Simulation summary

Crystal	Space group	System	experimental value	Method	Remark	Highest optical phonon frequency at Γ [cm-1]
ordered In0.25Al0.75As	R3m	-	-	DFT (r2SCAN)	without LO-TO splitting	381
FrBiCl6	R-3	-	-	DFT (r2SCAN)	without LO-TO splitting	281
Co7Al	Fm-3m	+1.5% uniaxial strain along [001], other dimensions held	-	DFT (r2SCAN)	without LO-TO splitting	370
In4BAs2PSb2	Cm	-	-	DFT (r2SCAN)	without LO-TO splitting	568
ordered In2.5Ga0.5S4	I-4	+2% uniaxial strain along [110], other dimensions held	-	DFT (r2SCAN)	without LO-TO splitting	321
In2AsN	P4/mmm	at 6 GPa	-	DFT (r2SCAN)	without LO-TO splitting	287
InGaAlSb3	Cm	-	-	DFT (PBEsol)	without LO-TO splitting	307
Au3Sn2In	P-6m2	-	-	PET-OMat-S (machine-learned potential)	without LO-TO splitting	138
Mg3Cd2HgS6	P3m1	-	-	DFT (PBEsol)	without LO-TO splitting	384
AuLaO2	R-3m	on the lattice of AgLaO2	-	PET-MAD-S 1.6 (machine-learned potential)	without LO-TO splitting	602
B8 MgTe	-	+4.5% shear strain between [1-100] and [11-20]	-	DFT (r2SCAN)	without LO-TO splitting	309
Co2Al3	P-3m1	-	-	DFT (LDA)	without LO-TO splitting	405
AgAlS2	Pna2_1	at 4 GPa	-	DFT (r2SCAN)	without LO-TO splitting	488
stannite Cu2CdSnS4	I-42m	at 6 GPa	-	PET-MAD-S 1.6 (machine-learned potential)	without LO-TO splitting	372
SrCu2Ga	C2/m	-	-	DFT (PBEsol)	without LO-TO splitting	230
Si6GeCSn4	C2	-1.2% biaxial strain in the (001) plane	-	DFT (PBEsol)	without LO-TO splitting	595
Cd4HgS4Te	Imm2	+2% biaxial strain in the (001) plane	-	hybrid DFT (HSE06)	without LO-TO splitting	266
PdPt5	C2/m	-	-	DFT (r2SCAN)	without LO-TO splitting	203
In2Al2P3As	P-4m2	-1.5% uniaxial strain along [110]	-	DFT (r2SCAN)	without LO-TO splitting	425
SrAg2S2	I4_1/amd	+1% uniaxial strain along [110]	-	DFT (PBEsol)	without LO-TO splitting	350
LaNaOS	P4/nmm	-	-	DFT (r2SCAN)	without LO-TO splitting	483
Pd5Ni	P4/mmm	-	-	hybrid DFT (HSE06)	doubtful; without LO-TO splitting	232
Ti4Co7Ni	P2/m	at 10 GPa	-	EAM (force field)	without LO-TO splitting	455
SnSi3	P-3m1	-	-	hybrid DFT (HSE06)	without LO-TO splitting	490
ZnTe	P6_422	+2.25% uniaxial strain along [0001], other dimensions held	unstrained ZnTe (zinc blende, F-43m): highest zone-centre phonon 177 cm⁻¹ (single crystal, 300 K, off-resonance Raman)	PET-MAD-S 1.6 (machine-learned potential)	without LO-TO splitting	184
CuBiW2O8	P1	-	-	DFT (r2SCAN)	without LO-TO splitting	891
Mg4P6As12S	I-43m	-	-	MACE-MPA-0 (machine-learned potential)	without LO-TO splitting	368
Ba2As	I4/mmm	+3% biaxial strain in the (100) plane	-	hybrid DFT (HSE06)	without LO-TO splitting	123
CaLaInSn	F-43m	-	-	hybrid DFT (HSE06)	without LO-TO splitting	160
CeSnO4	P4/mmm	-	-	hybrid DFT (HSE06)	without LO-TO splitting	644
ZrSn2S4Se2	Cm	-	-	r2SCAN+D3(BJ)	without LO-TO splitting	329
Sr2ScNbO6	R-3	-	-	DFT (r2SCAN)	without LO-TO splitting	822